{"compound": "GaSiO₃(112̄0) surface", "space_group": "P3̄1m, no. 162", "method": "r2SCAN", "IP [eV]": 6.32}
{"compound": "Rb₂HgSnTe₄(110) surface", "space_group": "I4̄2m, no. 121", "method": "r2SCAN", "IP [eV]": 3.43}
{"compound": "Sr(OH)₂(100) surface", "space_group": "Pnma, no. 62", "method": "r2SCAN", "IP [eV]": 5.20}
{"compound": "BiRu₂O₆(0001) surface", "space_group": "P3̄1m, no. 162", "method": "r2SCAN", "IP [eV]": 4.26}
{"compound": "Mg₃Te₂S(112̄0) surface", "space_group": "P3m1, no. 156", "method": "r²SCAN+rVV10", "IP [eV]": 5.92}
{"compound": "Cu₂ZnCl₄(101) surface", "space_group": "I4̄2m, no. 121", "method": "r2SCAN", "IP [eV]": 5.74}
{"compound": "In₂GeS(110) surface", "space_group": "I4̄2d, no. 122", "method": "r2SCAN", "IP [eV]": 5.00}
{"compound": "K₂CaBr₄(111) surface", "space_group": "Pbam, no. 55", "method": "r2SCAN", "IP [eV]": 6.39}
{"compound": "MgHg₂CdTe₄(001) surface", "space_group": "I4̄2m, no. 121", "method": "r²SCAN+rVV10", "IP [eV]": 5.63}
{"compound": "ilmenite-type CuVO₃(0001) surface", "space_group": "R3̄, no. 148", "method": "r2SCAN", "IP [eV]": 4.83}
{"compound": "PoO2", "space_group": "Fm-3m", "system": "(311) surface", "method": "r2SCAN", "IP [eV]": 5.56}
{"compound": "AgCd₂GaSe₄(102) surface", "space_group": "I4̄2m, no. 121", "method": "r²SCAN+rVV10", "IP [eV]": 5.79}
{"compound": "Cu₂VO₅(110) surface", "space_group": "Pnnm, no. 58", "method": "r2SCAN", "IP [eV]": 7.19}
{"compound": "Mg₄ZnO₅(312̄) surface", "space_group": "C2/m, no. 12", "method": "r2SCAN", "IP [eV]": 5.20}
{"compound": "AgInI₄(100) surface", "space_group": "I4̄, no. 82", "method": "r²SCAN+rVV10", "IP [eV]": 6.53}
{"compound": "CaZn₂P₂(101̄1) surface", "space_group": "P3̄m1, no. 164", "measured": "CaZn2P2 (P-3m1): ionisation energy 5 eV (powder, photoelectron yield spectroscopy)", "method": "r2SCAN", "IP [eV]": 4.01}
{"compound": "LiBa2Fe2N3", "space_group": "C2/c", "system": "(131) surface", "method": "r2SCAN", "IP [eV]": 2.66}
{"compound": "YScO₃(111) surface", "space_group": "Ibca, no. 73", "method": "r2SCAN", "IP [eV]": 5.85}
{"compound": "rhombohedral LaWN₃(112̄0) surface", "method": "r2SCAN", "IP [eV]": 5.40}
{"compound": "Rb₂AsCl₅(100) surface", "space_group": "P2₁/c, no. 14", "method": "r²SCAN+rVV10", "IP [eV]": 6.66}
{"compound": "Cs2RbAu3As2", "space_group": "R-3m", "system": "(0001) surface", "method": "r²SCAN+rVV10", "IP [eV]": 2.31}
{"compound": "CsNdCdTe3", "space_group": "Cmcm", "system": "(010) surface", "method": "r²SCAN+rVV10", "remark": "4f levels left out", "IP [eV]": 3.10}
{"compound": "KScTe2", "space_group": "R-3m", "system": "(10-14) surface", "method": "r2SCAN", "IP [eV]": 4.60}
{"compound": "ScSbTe₃(001) surface", "space_group": "Pnma, no. 62", "method": "r2SCAN", "IP [eV]": 5.13}